Calculated properties

With DFT-PBEsol, we obtain for Al1 In2 N12 Sc9 in #12 a V/N of 11 Å³/atom. With DFT-PBEsol, we obtain for Ge2 N8 Si3 Zr1 in #6 a V/N of 12 Å³/atom. Calculations on Ge1 Hf1 O8 Si1 Ti1 in #119 with SevenNet-l3i5 (machine-learned potential) yield a V/N of 11 Å³/atom. With MACE-MPA-0 (machine-learned potential), we obtain for ZnSiO3 in C2/m a V/N of 10 Å³/atom. In experiments on ZnSiO3 (C2/c), the volume is 11.05 Å³/atom (diffraction). Calculations on Hf1 N4 Zr3 in #221 with DFT (r2SCAN) yield a V/N of 12 Å³/atom. With DFT (LDA), we obtain for InGaAl2Se6 in R3 a V/N of 21 Å³/atom. With DFT (r2SCAN), we obtain for ThHfPd6 in P63/mmc a V/N of 17 Å³/atom. Calculations on K6MnCl8 in Fm-3m with DFT (r2SCAN) yield a V/N of 32 Å³/atom. With PET-OMAD-S (machine-learned potential), we obtain for C2 N6 Nb5 Ta2 W1 in #107 a V/N of 11 Å³/atom. Calculations on C4 Hf1 Si2 Ti1 in #156 with DFT-PBE yield a V/N of 13 Å³/atom. Calculations on Nb2GeSe in Imm2 with DFT-PBE yield a V/N of 18 Å³/atom. Calculations on alpha-GeSe with rVV10 yield a V/N of 25 Å³/atom. As measured, GeSe (Pnma) has a volume of 22.57 Å³/atom (diffraction). Calculations on Ge4 O12 Sn1 Ti1 in #5 with vdW-DF-C09 yield a V/N of 13 Å³/atom. With MACE-MPA-0 (machine-learned potential), we obtain for C3 Hf2 Zr1 in #164 a V/N of 13 Å³/atom. With PBE+D3(BJ), we obtain for S2 Se1 in #5 (remark: doubtful) a V/N of 23 Å³/atom. With DFT (LDA), we obtain for Mg1 O2 Pb1 in #99 a V/N of 16 Å³/atom. With DFT (LDA), we obtain for B2 NiAl in #221 a V/N of 11 Å³/atom. Measurements on it find a volume of 11.96 Å³/atom (diffraction). With revPBE, we obtain for rutile TiO2 in #136 a V/N of 11 Å³/atom. In experiments on TiO2 (P42/mnm), the volume is 10.40 Å³/atom (diffraction). Calculations on Ge2 Pd3 Pt1 Si2 in #6 with DFT-PBE yield a V/N of 16 Å³/atom. Calculations on half-Heusler LaPtBi in F-43m with SevenNet-0+D3(BJ) (machine-learned potential) yield a V/N of 27 Å³/atom. With SevenNet-l3i5 (machine-learned potential), we obtain for In2 P1 Sb1 in #115 a V/N of 31 Å³/atom. Calculations on Co4Si3Ge in R3 with SevenNet-l3i5+D3(BJ) (machine-learned potential) yield a V/N of 11 Å³/atom. Calculations on Hg4 S3 Se1 in #215 with AM05 yield a V/N of 27 Å³/atom. With MACE-MPA-0 (machine-learned potential), we obtain for O8 Ti3 Zn2 in #166 a V/N of 12 Å³/atom.